DFT-PBEsol run on NbNiSi in F-43m, cubic finished: lowest optical-branch frequency at the BZ center (negative for an imaginary mode) = 260.9 1/cm
DFT-PBE run on MgCu2O4 in R3m finished: E_form = -1.04 eV/atom
DFT-PBEsol run on MnFePt6 in P4/mmm, tetragonal, under biaxial strain of +1.5% in the (100) plane, other dimensions fixed finished: net magnetic moment μ = 1.09 μB/atom
DFT-PBE run on YTiCoNi in Pmc2_1, orthorhombic finished: density of states within about 0.2 eV of the Fermi energy = 0.941 states/eV per atom
rev-vdW-DF2 run on 2H-WS2 in P63/mmc finished: lowest optical-branch frequency at the BZ center (negative for an imaginary mode) = 26.41 1/cm
DFT-PBE run on Li8Ni2Ge3 in R-3c, rhombohedral finished: lattice parameter a = 7.224 angstrom, length of lattice vector c = 24.41 angstrom
DFT-r2SCAN run on NaSbO3 in Cmcm, orthorhombic finished: electron effective mass m* = 0.44 m_e
DFT-PBEsol run on TiO2 in R-3m, rhombohedral finished: atomic volume = 24.3 Å^3/atom [expt.: TiO2 (P42/mnm): volume = 10.41 Å³/atom (diffraction)]
BLYP run on ordered W0.5Mo0.5GeSi in Cm, monoclinic (remark: doubtful: it includes the strain energy of another functional's geometry) finished: E_form = 0.17 eV/atom
DFT-PBEsol run on GaSe, atomically thin sheet, biaxial strain ε_∥ = +0.8% finished: electron affinity (EA) = 3.93 eV
PBE+U run on Mn2BiBr in P3m1, trigonal finished: atomic volume = 27.6 Å^3/atom
WC run on Pd8Ge3Si in Pmm2, at 16 GPa finished: calculated band gap = 0.00 eV
WC run on calcite-type NiCO3, biaxial ε_∥ = +1%, (0001) plane finished: net magnetic moment μ = 0.00 μB/atom
DFT-r2SCAN run on MnSnSe3 in R3, rhombohedral finished: net magnetic moment μ = 0.77 μB/atom
PBE+U run on BiMn5Ni2O12 in Cm, monoclinic finished: maximum site-projected spin moment = 3.950 Bohr magnetons
PET-OMAD-S+D3(BJ) (machine-learned potential) run on ordered AlSb0.25As0.75 in P-43m, cubic, under biaxial strain of +1.5% in the (001) plane, other dimensions fixed (remark: without LO-TO splitting) finished: top zone-centre optical mode = 376 1/cm
DFT-r2SCAN run on KInHf2Se6 in Amm2, orthorhombic, at a pressure of 6 GPa (remark: doubtful) finished: density of states within about 0.2 eV of the Fermi energy = 0.102 states/eV per atom
rev-vdW-DF2 run on PbCuO2 in P4mm finished: atomic volume = 14.9 Å^3/atom
MACE-MPA-0 (machine-learned potential) run on PbGe3O8 in Cmmm finished: isotropic shear modulus μ (Hill approximation) = 95.71 GPa, Young's modulus (Voigt–Reuss–Hill average) = 242.2 GPa
DFT-PBEsol run on ScIn3Al2N6 in P3m1, +4.5% uniaxial strain along [0001] finished: atomic volume = 13.9 Å^3/atom
DFT-PBEsol run on Pt3NiGeSi3 in Pm, at 7.5 GPa finished: lattice parameter a = 5.424 angstrom, lattice parameter b = 3.524 angstrom, length of lattice vector c = 5.831 angstrom, density ρ = 11.93 g/cm3, ⟨d_NN⟩ = 2.361 angstrom, shortest Ni–neighbor distance in the first coordination shell = 2.338 angstrom
DFT-HSE06 run on B-Ta2O5 finished: calculated band gap = 4.52 eV [expt.: Ta2O5 (phase not stated): band gap = 4.0 eV (approximate)]
MACE-MPA-0 (machine-learned potential) run on ScHfCu2 in P4/mmm, tetragonal, uniaxially strained by +1% along [100], zero transverse strain (remark: without LO-TO splitting) finished: top zone-centre optical mode = 161 1/cm
BKS (force field) run on alpha-cristobalite SiO2 in P4_12_12, tetragonal, under uniaxial strain of -2% in the [110] direction finished: atomic volume = 13.0 Å^3/atom [expt.: unstrained SiO2 (P41212): volume = 14.36 Å³/atom (301 K, diffraction)]